Calculated properties

| Crystal | Space group | System | Functional | Remark | Magnetic moment per atom [μB per atom] | experiment |
|---|---|---|---|---|---|---|
| V2TaNbO8 | #44 | - | PBE+U | - | 0.3 | - |
| huebnerite manganese tungstate | - | (001) surface, 10.0 Å slab | r2SCAN | - | 0.8 | - |
| Hg2MnReO6 | Fm-3m | - | PBEsol | not the ground state | 0.4 | - |
| FeMoGe2 | P21 | (001) surface, 9.8 Å film | PBE | - | 0.4 | - |
| Ni | Fm-3m | (111) surface, 4.1 Å film | LDA | - | 0.7 | - |
| CoPd2Ni | #25 | - | PBEsol | - | 0.8 | - |
| RhCo | #187 | (11-20) surface, 3.9 Å slab | PBEsol | - | 1.4 | - |
| VSnS2Se2 | Pm | - | LDA | - | 0.1 | - |
| PtNi2 | #71 | (100) surface, 4.0 Å slab | vdW-DF-C09 | - | 0.7 | - |
| rock-salt manganese(II) oxide | - | - | WC | not the ground state | 2.3 | - |
| Rh3Co4Ru5 | #5 | - | PBE | - | 0.4 | - |
| Heusler Ni2MnSn | #225 | (110) surface, 8.4 Å slab | LDA | - | 1.0 | - |
| Pb2RuTaO6 | #123 | - | PBEsol | - | 0.1 | - |
| La2Co2O3Se2 | #139 | (100) surface, 4.0 Å slab | PBEsol | not the ground state | 0.5 | - |
| TiNbO4 | - | (100) thin film, ~10 Å thick ({110} of the parent tetragonal lattice), outermost O replaced by S | PBE | - | 0.1 | - |
| L10 NiFe | #123 | - | r2SCAN+rVV10 | - | 1.8 | Fe0.5Ni0.5 (alloy, Fm-3m): saturation moment per atom = 1.69 μB (experimental value quoted from Swartzendruber et al.) |
| CrAsS4 | - | ultrathin sheet | r2SCAN | not the ground state | 0.5 | - |
| CoNiAl2 | I4/mmm | (100) surface, 4.1 Å film | PBE | - | 0.0 | - |
| Cs2NaCoF6 | #166 | - | r2SCAN | - | 0.4 | - |
| Ruddlesden-Popper Sr2FeO4 | - | (001) surface, 18.7 Å slab | PBE | - | 0.5 | - |
| austenite (iron) | - | (110) surface, 7.4 Å slab | PBE | - | 2.0 | - |
| RuFe2 | #69 | (100) surface, 4.3 Å slab | PBE | - | 1.9 | - |
| CuC2N2S2 | #2 | ultrathin sheet, 1L | PBE+D3(BJ) | not the ground state; doubtful | 0.1 | - |
| FeNiB2 | #38 | (010) surface, 7.1 Å slab | PBEsol | - | 0.3 | - |
| aluminum | - | (0001) thin film, approximately 12 Å thick, with Co on the outermost Al sites | revPBE | - | 0.5 | - |
| alpha-cobalt | #194 | (10-10) surface, 6.4 Å slab | PBEsol | - | 1.7 | - |
| RuCoNi | #156 | (11-20) surface, 6.4 Å slab | r2SCAN | doubtful | 1.0 | - |
| RhCo2 | #71 | (010) surface, 3.6 Å slab | PBEsol | - | 1.7 | - |
| Al2Fe2Co | #12 | - | PBE | - | 1.1 | - |
| L12 Ni3Pt | Pm-3m | - | revPBE | - | 0.6 | saturation moment per atom = 0.38 μB (Cu3Au type (L1_2), ordered, annealed, ordered; extrapolated to 0 K) |
| NaSmS2 | #166 | - | LDA | - | 1.2 | - |
| titanium dioxide | - | (110) thin film, approximately 10 Å thick, with Se on the outermost O sites | PBEsol | - | 0.0 | - |